## monoclinic Er2Fe12P7 in Pm
DFT-r2SCAN results
worst-axis ρ_0λ: 52.6 ×10⁻¹⁶ Ω m²
spin polarization P of the electric current: 18 %

## BaSnO3 in P21/c
DFT-r2SCAN results
G: 50.8 GPa
modulus of elasticity: 132 GPa
Poisson's ratio ν: 0.29
density: 6.67 g cm⁻³
B: 105 GPa
elastic anisotropy index Aᵁ: 0.72
experimental value: BaSnO3 (Pm-3m): Young's modulus = 244 GPa (ceramic, 298 K, 95% dense), Poisson's ratio = 0.221 (polycrystal, 95% dense, ultrasonic pulse-echo), density = 7.24 g/cm³; BaSnO3 (cubic perovskite, Pm-3m): bulk modulus = 176 GPa (powder, 300 K, high-pressure synchrotron x-ray diffraction); BaSnO3 (cubic, Pm-3m): shear modulus = 99.9 GPa (ceramic, 298 K, about 95% dense)